Formula	Symmetry	System	Method	Average volume per atom [Å³/atom]	expt.
Sr2Fe2OS2F2	I4/mmm	+2% uniaxial strain along [100]	DFT (PBE)	17	unstrained Sr2Fe2OS2F2 (I4/mmm): volume = 16.32 Å³/atom (293 K, diffraction)
HfO2	P42/nmc, no. 137	[100] axis strained uniaxially by +3%	PET-OMAD-S (machine-learned potential)	11	unstrained HfO2 (P21/c): volume = 11.53 Å³/atom (diffraction)
Pb2FeO3	Immm, no. 71	-	MACE-MPA-0 (machine-learned potential)	16	-
ordered W0.75Mo0.25S1.75Se0.25	P3m1, no. 156	[1-100] axis strained uniaxially by -1%	MACE-MPA-0+D3(BJ) (machine-learned potential)	18	-
zinc-blende BP	F-43m	+1.5% biaxial strain in the (001) plane	GFN1-xTB (tight binding)	12	unstrained BP (F-43m): volume = 11.68 Å³/atom (diffraction)
δ-WN	P-6m2, no. 187	-	AM05	10	volume = 10.23 Å³/atom (diffraction)
TiSiO4	Cmmm	-	DFT-LDA	9	-
ordered Sn0.5Ge0.25Si0.25	Pmm2, no. 25	under biaxial strain of -0.75% in the (001) plane	GFN1-xTB (tight binding)	27	-
ScNbO4	Pmn21, no. 31	-	PET-OMat-S (machine-learned potential)	12	-
TlFeSe2O8	P321, no. 150	-	PBE+U	17	-
BiSbS2	P3m1	-	PBE+D3(BJ)	26	-
CaMnO3	Pnma	spins alternating (110) planes	DFT (PBE)	11	-